Compound	Symmetry	Case	measured	Method	Result
Sr5N2Se2	C2/m, no. 12	-	-	HSE06	lattice constant a 14.22 Å; lattice constant b 5.034 Å; lattice constant c 8.122 Å; density 4.349 g/cm³; mean distance to the nearest neighbour 2.677 Å; β of the conventional cell 125.0 °
D019 Ir3Mo	-	-	a = 5.487, c = 4.385 Å (polycrystal, X-ray powder diffraction)	r2SCAN	lattice constant a 5.512 Å; lattice constant c 4.395 Å; density 19.31 g/cm³; mean distance to the nearest neighbour 2.713 Å; shortest distance from Ir to its first shell of neighbours 2.712 Å; longest distance from Ir to its first shell of neighbours 2.760 Å
Co2LaP	Cmmm, no. 65	NM calculation	-	PBEsol	lattice constant a 3.758 Å; lattice constant b 16.89 Å; lattice constant c 3.915 Å; density 7.693 g/cm³; mean distance to the nearest neighbour 2.434 Å
B1 lead sulphide	-	-	a = 5.94 Å (300 K), density 7.597 g/cm³ (galena, 298 K)	r2SCAN	lattice constant a 5.974 Å; density 7.455 g/cm³; mean distance to the nearest neighbour 2.987 Å
silicon dioxide	P1, no. 1	-	density 2.281 g/cm³ (α-tridymite, triclinic (pseudo-orthorhombic))	PBEsol	lattice constant a 4.932 Å; lattice constant b 7.104 Å; lattice constant c 7.110 Å; density 1.934 g/cm³; mean distance to the nearest neighbour 1.621 Å
InScAu2S4	P2221, no. 17	-	-	PBEsol	lattice constant a 5.982 Å; lattice constant b 11.39 Å; lattice constant c 5.362 Å; density 6.201 g/cm³; mean distance to the nearest neighbour 2.388 Å
Ni5Co5Fe2	C2/m, no. 12	+1% (010) biaxial strain	-	PBEsol	lattice constant a 10.49 Å; lattice constant b 3.467 Å; lattice constant c 7.818 Å; density 9.124 g/cm³; mean distance to the nearest neighbour 2.447 Å; shortest distance from Ni to its first shell of neighbours 2.446 Å
BiNiPbF	P4/nmm, no. 129	-0.75% strain applied along the [001] axis	-	PBEsol	lattice constant a 3.915 Å; lattice constant c 10.42 Å; density 10.28 g/cm³; mean distance to the nearest neighbour 2.556 Å; shortest distance from Pb to its first shell of neighbours 2.521 Å; longest distance from Pb to its first shell of neighbours 2.521 Å
Hf3Rh2PdAl3	P-62m	-3% biaxial strain in the (0001) plane	-	r2SCAN	lattice constant a 6.916 Å; lattice constant c 3.610 Å; density 10.31 g/cm³; mean distance to the nearest neighbour 2.622 Å; shortest distance from Pd to its first shell of neighbours 2.524 Å; longest distance from Pd to its first shell of neighbours 2.524 Å
Ba9Ge4O	I4/m	+1.5% uniaxial strain along [001]	-	HSE06	lattice constant a 13.45 Å; lattice constant c 5.666 Å; density 5.000 g/cm³; mean distance to the nearest neighbour 3.064 Å; shortest distance from O to its first shell of neighbours 2.708 Å; longest distance from O to its first shell of neighbours 2.833 Å
CH3SiNO	Pnma, no. 62	-2% (001) biaxial strain	CH3SiNO (Pnma): a = 7.96, b = 6.52, c = 7.1 Å (single crystal, 138 K, single-crystal X-ray diffraction, on the paper's own axes)	HSE06+D3	lattice constant a 7.779 Å; lattice constant b 6.449 Å; lattice constant c 7.189 Å; density 1.347 g/cm³; mean distance to the nearest neighbour 1.348 Å; shortest distance from N to its first shell of neighbours 1.191 Å
SnTa4C2As	P-6m2, no. 187	-	-	r2SCAN	lattice constant a 3.300 Å; lattice constant c 12.70 Å; density 13.06 g/cm³; mean distance to the nearest neighbour 2.354 Å; shortest distance from As to its first shell of neighbours 2.648 Å; longest distance from As to its first shell of neighbours 2.648 Å
manganese(II) selenide	R-3m, no. 166	-	MnSe (Fm-3m): density 5.59 g/cm³	PBEsol	lattice constant a 3.751 Å; lattice constant c 9.151 Å; density 5.982 g/cm³; mean distance to the nearest neighbour 2.649 Å
Cu2CrSiSe4	Pmn21	-	-	r2SCAN	lattice constant a 8.061 Å; lattice constant b 6.518 Å; lattice constant c 6.561 Å; density 5.039 g/cm³; mean distance to the nearest neighbour 2.348 Å; shortest distance from Si to its first shell of neighbours 2.289 Å
Au2GeSe3	Cmc21, no. 36	-	-	r²SCAN+D3(BJ)	lattice constant a 11.77 Å; lattice constant b 8.233 Å; lattice constant c 6.353 Å; density 7.592 g/cm³; mean distance to the nearest neighbour 2.390 Å; shortest distance from Au to its first shell of neighbours 2.434 Å
In4Sc5Ge	P4/mmm, no. 123	+1.5% (110) biaxial strain	-	r2SCAN	lattice constant a 3.213 Å; lattice constant c 21.34 Å; density 5.706 g/cm³; mean distance to the nearest neighbour 3.061 Å; shortest distance from Ge to its first shell of neighbours 2.889 Å; longest distance from Ge to its first shell of neighbours 3.213 Å
Al2CuInO4	P-6m2, no. 187	-0.75% strain applied along the [11-20] axis	-	PBEsol	lattice constant a 2.879 Å; lattice constant c 12.09 Å; density 5.698 g/cm³; mean distance to the nearest neighbour 1.935 Å; shortest distance from Al to its first shell of neighbours 1.913 Å; longest distance from Al to its first shell of neighbours 1.928 Å
Ag3RuF7	Cm	-	-	PBEsol	lattice constant a 8.637 Å; lattice constant b 7.189 Å; lattice constant c 5.983 Å; density 5.892 g/cm³; mean distance to the nearest neighbour 2.020 Å; β of the conventional cell 122.2 °
hexagonal C40 titanium disilicide	-	-	TiSi2 (P6422): a = 4.69, c = 6.49 Å (film, Bragg-Brentano X-ray diffraction); TiSi2 (orthorhombic, Fddd): density 3.9 g/cm³	r2SCAN	lattice constant a 4.705 Å; lattice constant c 6.561 Å; density 4.120 g/cm³; mean distance to the nearest neighbour 2.564 Å
Al2Fe6O	Fm-3m, no. 225	spin-parallel state	-	PBEsol	lattice constant a 7.263 Å; density 7.023 g/cm³; mean distance to the nearest neighbour 2.042 Å
Pt2SnHfS8	C2/m, no. 12	-	-	r2SCAN	lattice constant a 12.34 Å; lattice constant b 7.029 Å; lattice constant c 7.248 Å; density 6.010 g/cm³; mean distance to the nearest neighbour 2.431 Å
1T-TaTe2	P-3m1	-	TaTe2 (P-3m1): a = 3.7 Å (film, 1 layer, RHEED at room temperature); TaTe2 (monoclinic, C2/m): density 9.4 g/cm³ (298 K)	r²SCAN+D3(BJ)	lattice constant a 3.696 Å; lattice constant c 6.895 Å; density 8.878 g/cm³; mean distance to the nearest neighbour 2.789 Å; shortest distance from Ta to another atom 2.789 Å
Mn2CrI6	C2/m, no. 12	+1% (001) biaxial strain	-	r²SCAN+rVV10	lattice constant a 7.322 Å; lattice constant b 4.094 Å; lattice constant c 20.41 Å; density 5.015 g/cm³; mean distance to the nearest neighbour 2.861 Å; shortest distance from Mn to its first shell of neighbours 2.897 Å
SrMgO4	C2/m, no. 12	under 12 GPa pressure	-	HSE06	lattice constant a 5.744 Å; lattice constant b 4.657 Å; lattice constant c 4.901 Å; density 4.485 g/cm³; mean distance to the nearest neighbour 1.695 Å; mean distance from the Mg site to its 10 nearest neighbours 2.404 Å
C5H10N2Te2	C2/c, no. 15	under 2 GPa pressure	-	r²SCAN+D3(BJ)	lattice constant a 10.18 Å; lattice constant b 9.364 Å; lattice constant c 7.608 Å; density 3.236 g/cm³; mean distance to the nearest neighbour 1.242 Å; shortest distance from Te to its first shell of neighbours 2.223 Å
Ag6GeSO8	I41/amd, no. 141	-1% (001) biaxial strain	unstrained Ag6GeSO8 (I41/amd): a = 7.149, c = 18.063 Å (diffraction)	r2SCAN	lattice constant a 6.909 Å; lattice constant c 18.53 Å; density 6.608 g/cm³; mean distance to the nearest neighbour 1.859 Å; shortest distance from Ge to its first shell of neighbours 1.765 Å; longest distance from Ge to its first shell of neighbours 1.765 Å
ScGe2BiTe5	P3m1	-3% biaxial strain in the (0001) plane	-	r²SCAN+rVV10	lattice constant a 4.104 Å; lattice constant c 17.62 Å; density 6.702 g/cm³; mean distance to the nearest neighbour 2.910 Å; shortest distance from Bi to its first shell of neighbours 2.987 Å; longest distance from Bi to its first shell of neighbours 3.321 Å
Pb2SiC	R3m	at 1.5 GPa	-	r2SCAN	lattice constant a 3.366 Å; lattice constant c 51.96 Å; density 8.884 g/cm³; mean distance to the nearest neighbour 2.367 Å; shortest distance from Si to its first shell of neighbours 1.770 Å; longest distance from Si to its first shell of neighbours 1.999 Å
CaIrO3-type iron sesquioxide	-	+2.4% (010) biaxial strain	unstrained Fe2O3 (hexagonal, R-3c): density 5.24 g/cm³	r2SCAN	lattice constant a 2.901 Å; lattice constant b 9.252 Å; lattice constant c 7.380 Å; density 5.354 g/cm³; mean distance to the nearest neighbour 2.011 Å; shortest distance from O to its first shell of neighbours 2.002 Å
TiPtSe2Te2	P3m1	+3% uniaxial strain along [1-100]	-	r²SCAN+D3(BJ)	lattice constant a 3.859 Å; lattice constant c 11.68 Å; density 7.368 g/cm³; mean distance to the nearest neighbour 2.610 Å; shortest distance from Ti to its first shell of neighbours 2.563 Å; longest distance from Ti to its first shell of neighbours 2.822 Å
W5Ti4	P-3m1, no. 164	-	-	r2SCAN	lattice constant a 4.541 Å; lattice constant c 8.068 Å; density 12.80 g/cm³; mean distance to the nearest neighbour 2.609 Å; shortest distance from Ti to its first shell of neighbours 2.598 Å; longest distance from Ti to its first shell of neighbours 3.175 Å
AlAgSTe	C2, no. 5	ordered variant in I212121	-	r2SCAN	lattice constant a 8.613 Å; lattice constant b 11.06 Å; lattice constant c 5.894 Å; density 4.777 g/cm³; mean distance to the nearest neighbour 2.450 Å